Calculated properties

LaTaO4 (lanthanum orthotantalate) [P2/c, no. 13] | PET-OMAD-S (machine-learned potential) (remark: without LO-TO splitting) | highest optical phonon frequency at Γ: 756 1/cm [expt.: LaTaO4 (P21/c): highest zone-centre phonon 832 cm⁻¹ (polycrystal, 97.5% dense, infrared reflectivity fit)]
CdHOBr [P63mc] | r2SCAN (remark: without LO-TO splitting) | highest optical phonon frequency at Γ: 3712 1/cm
BaMg2Zn2 [Cmmm, no. 65] | PBEsol (remark: without LO-TO splitting) | highest optical phonon frequency at Γ: 212 1/cm
Tl3H2F [Immm, no. 71], pressure: 1.5 GPa | MACE-MPA-0 (machine-learned potential) (remark: without LO-TO splitting) | highest optical phonon frequency at Γ: 442 1/cm
Sn3HfO8 [Immm, no. 71] | PBEsol (remark: without LO-TO splitting) | highest optical phonon frequency at Γ: 757 1/cm
KTlGeCl6 [F-43m], on the lattice of CsKGeCl6 | r2SCAN (remark: without LO-TO splitting) | highest optical phonon frequency at Γ: 304 1/cm
Ti2Sn [Cmmm, no. 65] | r2SCAN (remark: without LO-TO splitting) | highest optical phonon frequency at Γ: 279 1/cm
4Hb-tantalum disulphide, -2.25% (11-20) biaxial strain | rVV10 (remark: without LO-TO splitting) | highest optical phonon frequency at Γ: 384 1/cm [expt.: unstrained TaS2 (2H, P63/mmc): highest zone-centre phonon 400 cm⁻¹ (Raman spectroscopy)]